Calculated properties

PBE predicts that Ti on the Sc site (Ti$_{\mathrm{Sc}}$) (site 1 of 3) in YSc$_{2}$N$_{3}$ [C2/m, #12] (1 in 8) has a length of lattice vector a of 16.98 Å, a cell parameter along the b axis of 3.266 Å, a lattice parameter c of 5.671 Å, a ⟨d⟩ from the doped site to its 6 NNs of 2.216 Å and a ΔV/V (per-atom volumes) of -1.824 %. r2SCAN+D3(BJ) gives Sb on the Se site (Sb$_{\mathrm{Se}}$) (site 3 of 3) in ordered SnSe$_{1.75}$S$_{0.25}$ [P3m1, #156] (1 in 21) a total magnetic moment per cell of 1 μB and a maximum site-projected spin moment of 0.204 μB. PBE+D4 predicts that the GaP (110) surface (7.7 Å film) has an E$_{vac}$ − E$_{CBM}$ of 4.0 eV. When the (110) surface of GaP (F-43m) is measured, the electron affinity is 3.74 eV ((110) face, photoemission ionisation energy less the band gap). GW (G0W0@PBE) gives B3P2As [I-4m2] a theoretical E$_{gap}$ of 1.7 eV. LDA predicts that the WC-type WN (11$\bar{2}$0) surface (10.0 Å film) has a vacuum work function of 4.8 eV. In experiments on WN (phase not stated), the work function is 5 eV. PBEsol predicts that ordered Ta$_{0.25}$Nb$_{0.75}$N [Fmm2, #42] has a formation energy per atom of -1.4 eV/atom. WC predicts that a sheet of HfSnTeSSe2 has a theoretical E$_{gap}$ of 0.0 eV. PBE gives ZnCd$_{5}$S$_{6}$ [P31m, #157] (remark: doubtful) a mean high-frequency relative permittivity of 6.093 and a mean long-wavelength refractive index of 2.468. MACE-MPA-0 (machine-learned potential) predicts that InGa$_{2}$Al$_{3}$P$_{6}$ [P31m, #157] has a longitudinal sound speed in the polycrystalline material of 6.535 km/s, a speed of sound (shear waves, polycrystal) of 3.547 km/s and a Debye temperature Θ$_{D}$ from the average sound velocity of 422.0 K. MACE-MPA-0 (machine-learned potential) gives TiNbRu$_{2}$ [P4/mmm, #123] an average volume per atom of 15 Å³ per atom. PBEsol predicts that the (001) surface of IrO2 [P42/mnm] (7.9 Å film) has an E$_{surf}$ of 2.8 J m⁻². PBEsol gives Ru [Fm-3m] an average volume per atom of 13 Å³ per atom. Measurements on Ru (P63/mmc) find a volume of 13.55 Å³/atom (diffraction). PBEsol gives a neutral P vacancy (V$_{\mathrm{P}}$) (site 1 of 7) in GaIn$_{6}$P$_{7}$ [R3m, #160] (42-atom cell) an avg. 1NN radial relaxation around the defect (+ outward, − inward) of -0.316 Å and a max. displacement of host atoms of 0.382 Å. PBEsol predicts that a neutral Ca vacancy (V$_{\mathrm{Ca}}$) in cubic CaF$_{2}$ (48-atom cell) has a total magnetic moment per cell of 2 μB and a maximum site-projected spin moment of 0.148 μB. r2SCAN gives Ta$_{2}$Nb$_{4}$O$_{15}$ [Cm, #8] a harmonic mean of the directional hole effective masses of 2.005 m_0 and a formation energy referenced to the Cm phases of Ta$_{2}$O$_{5}$ and Nb$_{2}$O$_{5}$ of -4.082 meV atom⁻¹. PBE predicts that Hf substituting for Li in Li [Im-3m] (1 in 54) has a DOS within ~0.4 eV of E$_{F}$ of 0.534 states/eV per atom.